DFT results

Compound  Symmetry  Theory  Remark  Voigt-Reuss-Hill Poisson ratio ν_VRH  Longitudinal sound velocity vl (polycrystalline) [km/s]  vt (polycrystal) [km/s]  Debye temperature ΘD from the average sound velocity [K]  measured
face-centered cubic silver  -  r2SCAN meta-GGA  -  0.366  3.753  1.725  223.7  Poisson's ratio 0.37 (polycrystal, 295 K), longitudinal speed of sound 3.686 km/s (298 K), transverse speed of sound 1.61 km/s (polycrystal, 295 K), Debye temperature 225 K (fcc, bulk value)
cubic Ag4SO  No. 215  BLYP  -  0.468  3.068  0.757  89.10  -
cubic iron  No. 225  r2SCAN meta-GGA  doubtful  0.253  7.763  4.462  686.5  Fe (Im-3m): Poisson's ratio 0.291 (treated as isotropic solid), longitudinal speed of sound 5.96 km/s (bulk (plate) velocity), Debye temperature 467 K (bulk Fe, approximate value); Fe (bcc, Im-3m): transverse speed of sound 3.236 km/s (polycrystal)
cubic TaScSr2O6  No. 225  GGA-PBEsol  -  0.251  6.909  3.983  557.4  -